DFT results

With r2SCAN meta-GGA, we obtain for a neutral Ir interstitial in Ir2Pb2O7 [Fd-3m] (44-atom cell, from the pure elements) (remark: doubtful: it includes the strain energy of another functional's geometry) a formation energy E_f of 5.84 eV.
Calculations on scacchite (manganese dichloride) with HSEsol (remark: not the ground state) yield a computed electronic band gap of 4.38 eV.
With PBEsol+D3(BJ), we obtain for the (1 1 0) surface plane of beta-brass (CuZn) [Pm3̄m, #221] (d_slab = 18.8 Å) (remark: doubtful: it includes the strain energy of another functional's geometry) a specific surface energy of 2.26 J/m^2.
Calculations on ZrSnGeSi3N8 [Pm] with DFT (PBE) yield a mean Sn–neighbor distance (4 nearest neighbors) of 2.023 Å and a mean Zr–neighbor distance (4 nearest neighbors) of 2.026 Å.
Calculations on Zr replacing Ti (ZrTi) in orthorhombic Ti-Mo compound TiMo₂ [Fmmm, #69] (12.5% Zr-doped) with DFT (PBEsol) yield a lattice parameter along the a axis of 3.131 Å, a lattice constant b of 4.537 Å, a length of lattice vector c of 13.18 Å, a doped-site bond distance d_avg, averaged over the 8 nearest neighbours of 2.772 Å and a change in average atomic volume of 1.344 %.
With DFT (PBE), we obtain for cubic triiron aluminide (Fe₃Al) [Fm3̄m, #225] a lattice parameter along the a axis of 5.736 Å. Measurements on it find a = 5.79 Å (295 K, room-temperature experimental value quoted from earlier work).
Calculations on a sheet of copper(I) gallium oxide (CuGaO₂) with MS2 (remark: doubtful) yield a work function of 4.78 eV.
With r2SCAN meta-GGA, we obtain for rhombohedral ordered InP₀.₆As₀.₄ [R3m, #160] (remark: doubtful: the result may owe much to the strain of another method's geometry) a computed electronic band gap of 0.31 eV. In the lab, InP0.6As0.4 (alloy, F-43m) shows a band gap of 0.93 eV (film, 4 K, photoluminescence).